Computed values

KAgTe (space group P$\bar{6}$m2) | r²SCAN+rVV10 | ΔE$_f$ -0.72 eV/atom
Fe$_2$OBr$_4$ (space group P$\bar{1}$) | r²SCAN+U+rVV10 | ΔE$_f$ -0.80 eV/atom
Rb2LiRhBr6 (space group P-3m1) | r²SCAN+rVV10 | calculated density 4.38 g/cm3 | decomposition energy (negative if stable) -9 meV atom⁻¹ | cohesion energy 3.20 eV/atom
LiAlVN$_3$ (space group Cc) | r2SCAN | average volume per atom 11.0 Å^3/atom
Li4SiO4 (space group Cmcm) | DD-r²SCANH | computed band-gap energy 9.75 eV
Bi$_2$WO$_6$ (space group Aea2) | HSE06 | computed band-gap energy 3.14 eV
LiMnRuBr$_6$ (space group P312) | r²SCAN+U+rVV10 | calculated density 4.65 g/cm3
Li$_2$GeO$_3$ (space group Cmc2$_1$) | the RPA on the volume (on PBEsol's orbitals) | volume in the random-phase approximation 10.63 Å^3/atom [experiment: volume 10.66 Å³/atom (diffraction)]
Cs$_2$HgZnF$_6$ (space group Fm$\bar{3}$m) | G₀W₀@r²SCAN | computed difference between the direct and fundamental G0W0 band gaps without excitonic effects 0.00 eV
CuAuI2 (space group Cmme) | r2SCAN | average volume per atom 31.1 Å^3/atom
LiOH·H2O (space group Pm) | r2SCAN | computed lowest direct bandgap 5.53 eV
V$_2$SI$_2$ (space group P$\bar{3}$m1) | r²SCAN+rVV10 | average volume per atom 24.4 Å^3/atom
TaI4Br (space group P-1) | r²SCAN+rVV10 | average volume per atom 37.5 Å^3/atom
(111) ThOs$_2$ surface (space group Fd$\bar{3}$m), alt. termination | r2SCAN | surface energy γ 2.10 J/m²
ThSi2-type GdSi$_2$ | r2SCAN | rigidity modulus 27 GPa | Young's modulus 74 GPa
Co$_5$H (space group P$\bar{1}$) | r2SCAN | average volume per atom 9.2 Å^3/atom
Mg$_2$NiH$_4$ (space group C2/m) | r2SCAN | net magnetization 0.00 μB/atom
Zr3Ti2Cu3 (space group P63/mcm) | r2SCAN | calculated density 6.77 g/cm3 | decomposition energy (negative if stable) 35 meV atom⁻¹ | cohesion energy 4.86 eV/atom | total DOS at the Fermi energy 1.09 per eV per atom
BaZnPb (space group P6$_3$/mmc) | r2SCAN | calculated density 6.87 g/cm3 | decomposition energy (negative if stable) 18 meV atom⁻¹ | cohesion energy 2.66 eV/atom | total DOS at the Fermi energy 0.14 per eV per atom
Au3Cl3F4 (space group P-1) | r²SCAN+rVV10 | calculated density 6.17 g/cm3 | cohesion energy 2.65 eV/atom
Al$_2$O$_2$ClF (space group P2$_1$/m) | r2SCAN | net magnetization 0.00 μB/atom
LiFePO$_4$ (space group Cmcm) | r2SCAN | ΔE$_f$ -2.21 eV/atom [experiment: LiFePO4 (Pnma): formation enthalpy -1616 kJ/mol (high-temperature drop calorimetry)]
CaAc$_2$S$_4$ (space group I$\bar{4}$2d) | HSE06 | computed band-gap energy 3.28 eV
K2Mn2CrS4 (space group Ibam) | r²SCAN+rVV10 | ΔE$_f$ -1.20 eV/atom